Task: estimate the HSEsol result for ReB2-type RuB2 (space group P63/mmc).
Answer: volume 8.6 Å^3/atom
Experiment gives RuB2 (Pmmn) a volume of 8.97 Å³/atom (diffraction).

Q: What does PET-MAD-S 1.6+D3(BJ) (machine-learned potential) give for WSTe (space group R3m, #160) (biaxial ε$_{∥}$ = -1%, (0001) plane)?
A: The volume is 20.8 Å^3/atom.

Q: What does DFT (r2SCAN) give for Ga$_{5}$AlP$_{6}$ (space group P31m, #157)?
A: The volume is 20.3 Å^3/atom.

Q: What does DFT-PBEsol give for ordered Ba$_{0.5}$Ca$_{0.5}$InAlTe$_{4}$ (space group P422, #89) (biaxial ε$_{∥}$ = -1%, (001) plane)?
A: The volume is 33.3 Å^3/atom.

Q: What does DFT (r2SCAN) give for Nb5AlC2 (space group P-6m2)?
A: The volume is 15.0 Å^3/atom.

Task: estimate the r2SCAN+rVV10 result for Ta5Mn (space group P4/mmm).
Answer: volume 16.6 Å^3/atom

Task: estimate the BEEF-vdW result for Hf$_{2}$WPd (space group P4/mmm, #123) (+4.5% uniaxial strain parallel to [110]).
Answer: volume 18.9 Å^3/atom

Task: estimate the hybrid DFT (HSE06) result for ordered Hf$_{0.5}$Zr$_{0.5}$TaGe (space group I4mm, #107) (+1% uniaxial strain parallel to [110]).
Answer: volume 18.5 Å^3/atom

Task: estimate the DFT-PBEsol result for Al$_{3}$PAs$_{2}$ (space group I$\bar{4}$m2, #119) (biaxial ε$_{∥}$ = +2%, (001) plane).
Answer: volume 22.5 Å^3/atom

Q: What does DFT-PBEsol give for BeCdSe$_{2}$ (space group I$\bar{4}$2d, #122)?
A: The volume is 21.7 Å^3/atom.

Task: estimate the DFT-PBEsol result for MgZr$_{2}$Rh (space group P4mm, #99) (+0.5% uniaxial strain parallel to [110]).
Answer: volume 19.2 Å^3/atom

Q: What does vdW-DF3-opt2 give for AgIn5 (space group P4/mmm)?
A: The volume is 24.6 Å^3/atom.

Task: estimate the PET-OMat-S (machine-learned potential) result for V$_{2}$B (space group I4/mcm, #140).
Answer: volume 10.6 Å^3/atom

Task: estimate the DFT-PBEsol result for HfTiN2S (space group I4mm) (-1% biaxial strain in the (001) plane).
Answer: volume 17.8 Å^3/atom

Q: What does DFT-PBEsol give for BeMg$_{3}$O$_{4}$ (space group I$\bar{4}$2m, #121)?
A: The volume is 10.5 Å^3/atom.

Q: What does HSE12 give for SrAgAuAl3 (space group P63/mmc)?
A: The volume is 20.1 Å^3/atom.

Q: What does DFT (r2SCAN) give for Ta2NbW5 (space group Pmm2)?
A: The volume is 16.9 Å^3/atom.

Q: What does DFT (r2SCAN) give for RbNaMgO$_{2}$ (space group C2/c, #15) (pressure: 10 GPa)?
A: The volume is 13.9 Å^3/atom.

Q: What does hybrid DFT (HSE06) give for KLaSSe (space group R3m)?
A: The volume is 30.8 Å^3/atom.

Q: What does PET-OMAD-S (machine-learned potential) give for Ta$_{3}$TiCN$_{3}$ (space group P4mm, #99)?
A: The volume is 10.3 Å^3/atom.

Q: What does optB88-vdW give for CaIrCoSi$_{2}$ (space group I$\bar{4}$m2, #119)?
A: The volume is 16.2 Å^3/atom.

Q: What does DFT (r2SCAN) give for In4GaAsSb4 (space group R3m) (at 1.5 GPa)?
A: The volume is 31.6 Å^3/atom.

Task: estimate the HISS result for AgMnO$_{2}$ (space group C2/m, #12) (remark: not the ground state).
Answer: volume 12.6 Å^3/atom

Q: What does DFT (r2SCAN) give for NbRh$_{3}$In$_{2}$ (space group P4/mmm, #123)?
A: The volume is 16.2 Å^3/atom.